Simulation summary

With DFT-HSE06, we obtain for PbCd3S4 [Pm] a calculated lowest direct bandgap of 2.660 eV and a median photon energy hν for optical transitions of 6.268 eV.

Calculations on SiH<sub>4</sub> [I-43m, #217] ((111)-plane biaxial strain: -1.6%) with r²SCAN+rVV10 (remark: doubtful) yield a hole effective mass (harmonic mean over directions) of 1.237 m_0.

With DFT-PBEsol, we obtain for K<sub>2</sub>CdSiTe<sub>4</sub> [I-42m, #121] ((110)-plane biaxial strain: +2%) a total energy per atom referenced to zero strain of 3.370 meV/atom and a mean in-plane stress σ<sub>∥</sub> (positive = tensile) of 0.819 GPa.

With SCAN+rVV10, we obtain for Bi<sub>2</sub>O<sub>2</sub>Te [I4/mmm, #139] a density of electronic states g(E) within roughly 0.2 eV on either side of the Fermi level of 0.047 states/eV per atom.

Calculations on Be<sub>2</sub>NiPdO<sub>6</sub> [R3, #146] with PBEsol+DMFT yield a calculated band gap of 1.77 eV.

With SevenNet-l3i5+D3(BJ) (machine-learned potential), we obtain for In<sub>2</sub>GaSe<sub>2</sub>S [P3m1, #156] an E<sub>f</sub> of -0.53 eV atom⁻¹.

With BLYP, we obtain for Ni [Fm-3m, #225] (ε = +1.5% along [111], all other strain components zero) a density of electronic states g(E) within roughly 0.2 eV on either side of the Fermi level of 1.703 states/eV per atom, a mean Fermi velocity ⟨v<sub>F</sub>⟩ of 2.744 10⁵ m/s, a spin polarization near the Fermi level of -80.54 % and a maximum atom-resolved spin moment of 0.627 μ_B. Measurements on unstrained Ni (Fm-3m) find an ordered moment of 0.62 μB (for Ni, neutron scattering).

Calculations on CoAg<sub>2</sub>CuIn<sub>2</sub> [P3m1, #156] with DFT-r2SCAN yield an E<sub>f</sub> of 0.12 eV atom⁻¹.

With GW (G0W0@r²SCAN), we obtain for Cd<sub>2</sub>Zn<sub>2</sub>Se<sub>3</sub>Te [C2, #5] ((001)-plane biaxial strain: -0.5%) a calculated lowest direct bandgap of 1.751 eV.

With SevenNet-0 (machine-learned potential), we obtain for Be<sub>3</sub>CdHg<sub>3</sub>S<sub>7</sub> [R3m, #160] (uniaxial strain ∥ [0001]: +0.5%) a total energy per atom referenced to zero strain of 0.161 meV/atom and a uniaxial stress (tension positive) of 0.483 GPa.

With DFT-PBEsol, we obtain for ZrTi<sub>4</sub>Ir [C2/m, #12] ((001)-plane biaxial strain: +2.25%) an atomic volume of 17.1 A^3/atom.

With DFT-PBEsol, we obtain for tetragonal Zn4SSeTe2 [I-42m, #121] a calculated band gap of 0.95 eV.

With SevenNet-0 (machine-learned potential), we obtain for Zr<sub>4</sub>CuIn<sub>3</sub> [P4/mmm, #123] a lowest ω<sub>opt</sub>(Γ) (< 0 if imaginary) of 44.83 cm^-1.

Calculations on Mg<sub>3</sub>Ni<sub>2</sub>PdGa<sub>3</sub> [P-6, #174] (uniaxial strain ∥ [11-20]: +1%) with DFT-r2SCAN yield a density of electronic states g(E) within roughly 0.2 eV on either side of the Fermi level of 0.433 states/eV per atom and a uniaxial stress (tension positive) of 1.252 GPa.

Calculations on La<sub>2</sub>Ir<sub>3</sub>GaSi<sub>4</sub> [P-4m2, #115] (at 1.5 GPa) with DFT-r2SCAN yield a calculated band gap of 0.00 eV.

With r²SCAN+D3(BJ), we obtain for Ga<sub>5</sub>Al<sub>3</sub>Te<sub>3</sub>Se<sub>5</sub> [P3m1, #156] ([11-20], [1-100] shear strain component = +2.4%) a hole effective mass (harmonic mean over directions) of 0.295 m_0, a total energy per atom referenced to zero strain of 1.612 meV/atom and a shear stress of 0.829 GPa.

With DFT-PBEsol, we obtain for Ni<sub>2</sub>GeS<sub>4</sub> [Fd-3m, #227] (ε<sub>biax</sub> = +3% in the (001) plane, all other strains zero) a density of electronic states g(E) within roughly 0.4 eV on either side of the Fermi level of 0.697 states/eV per atom, a total energy per atom referenced to zero strain of 17.87 meV/atom and a mean in-plane stress σ<sub>∥</sub> (positive = tensile) of 5.388 GPa.

Calculations on B2 CoGa (at 5 GPa) with HISS yield a density of electronic states g(E) within roughly 0.2 eV on either side of the Fermi level of 0.235 states/eV per atom and a mean Fermi velocity ⟨v<sub>F</sub>⟩ of 3.893 10⁵ m/s.

With DFT-HSE06, we obtain for Mn<sub>3</sub>Pt<sub>2</sub>Fe<sub>3</sub> [R-3m, #166] (remark: not the ground state) an E<sub>f</sub> of -0.33 eV atom⁻¹.

With PBE0, we obtain for Li<sub>2</sub>HgSiS<sub>2</sub>Se<sub>2</sub> [Ama2, #40] a calculated band gap of 3.00 eV.

Calculations on Mn<sub>2</sub>FeGa [P4/mmm, #123] with MACE-MPA-0 (machine-learned potential) yield a lowest ω<sub>opt</sub>(Γ) (< 0 if imaginary) of 123.7 cm^-1.

Calculations on MnFe<sub>3</sub>Pd<sub>3</sub>Ni [Pmm2, #25] (ε<sub>biax</sub> = +2.4% in the (001) plane, all other strains zero) with DFT-r2SCAN yield an average nearest-neighbor distance of 2.641 Å, a distance from nickel to the closest atom in its first coordination shell of 2.591 Å and a longest Ni bond length in the first coordination shell of 2.789 Å.

Calculations on PtNO2F6 [Cmmm] with r²SCAN-L yield a density of electronic states g(E) within roughly 0.2 eV on either side of the Fermi level of 0.627 states/eV per atom, a spin polarization near the Fermi level of -85.02 % and a maximum atom-resolved spin moment of 0.410 μ_B.

With DFT-PBEsol, we obtain for NaScPb<sub>2</sub>O<sub>6</sub> [R3, #146] an E<sub>f</sub> of -1.72 eV atom⁻¹.